- MgBe2ZnSe4 (P-42m): DFT (PBEsol) volume 20 Å3/atom
- Pt2Ta (Cmcm): DFT (PBEsol) volume 16 Å3/atom; vs observed: volume = 15.90 Å³/atom (diffraction)
- YLa3Sb4 (Cmmm): DFT (r2SCAN) volume 34 Å3/atom
- AgTiZr (I4mm), +1% axial strain in the [100] direction: PET-OMat-S (machine-learned potential) volume 19 Å3/atom
- scheelite-type zirconium orthogermanate, biaxially strained by -0.8% in the (100) plane: PET-OMAD-S (machine-learned potential) volume 10 Å3/atom; vs observed: unstrained ZrGeO4 (I41/a): volume = 10.41 Å³/atom (diffraction)
- Sn3Sb2 (P-3m1): DFT (r2SCAN) volume 31 Å3/atom
- Si10GeC (Cm): GFN1-xTB (tight binding) volume 20 Å3/atom
- AlBN2 (Cm), biaxially strained by -0.5% in the (010) plane: SCAN+rVV10 volume 9 Å3/atom
- Sc2ZnSnN4 (Pm): MACE-MPA-0+D3(BJ) (machine-learned potential) volume 14 Å3/atom
- 3R-molybdenum(IV) selenide, -2% axial strain in the [11-20] direction: r²SCAN+D3(BJ) volume 20 Å3/atom
- AlB2N3 (P3m1), biaxially strained by -1% in the (11-20) plane: DFT (r2SCAN) volume 7 Å3/atom
- CoRuVSi3 (R3m), pressure: 12 GPa: hybrid DFT (HSE06) volume 13 Å3/atom
- CrCuSe4 (P2/m): DFT (PBEsol) volume 20 Å3/atom
- RhAl (R-3m): DFT (LDA) volume 13 Å3/atom
- Pb4MgTe4Se (C2/m): DFT (r2SCAN) volume 32 Å3/atom
- HfSc2N (Immm): PET-OMAD-S (machine-learned potential) volume 17 Å3/atom
- GaFe (Pm-3m): DFT (LDA) volume 11 Å3/atom; vs observed: GaFe (R-3m): volume = 13.33 Å³/atom (diffraction)
- PbCa3Te2Br4 (Pm): r²SCAN+rVV10 volume 33 Å3/atom
- V3B4 (Immm): r²SCAN+D3(BJ)-ATM volume 8 Å3/atom; vs observed: volume = 8.62 Å³/atom (295 K, diffraction)
- L21 AlCo2Mn, biaxially strained by -0.8% in the (001) plane: HSE12s (remark: doubtful) volume 14 Å3/atom
- W2N (P63/mmc), +3% biaxial strain in the (10-10) plane: PET-MAD-S 1.6 (machine-learned potential) volume 12 Å3/atom
- TaSiAs (P4/nmm): MACE-MPA-0 (machine-learned potential) volume 16 Å3/atom; vs observed: volume = 16.03 Å³/atom (diffraction)
- V2MoC2 (R-3m): TPSS volume 11 Å3/atom
- InAlPAs (R3m), +2% biaxial strain in the (0001) plane: PBEsol+D3(BJ) volume 24 Å3/atom
- Co3Ag2Ru3 (P3m1): hybrid DFT (HSE06) (remark: not the ground state; doubtful) volume 14 Å3/atom
- Hg5SSeTe3 (R3m): Stillinger-Weber (force field) volume 31 Å3/atom
- RuNiZnCa2 (Cm): PET-OMat-S (machine-learned potential) volume 20 Å3/atom
- AuAgY2Sr2Se6 (Amm2): r²SCAN-L volume 26 Å3/atom
- Sn2TlKBr6 (R3): hybrid DFT (HSE06) volume 41 Å3/atom
- Zr5TiC3 (R3): SG4 volume 16 Å3/atom
- AuSc2Mg (Fm-3m): DFT (PBEsol) volume 20 Å3/atom
- Ni2Nb (P6/mmm): DFT (r2SCAN) volume 13 Å3/atom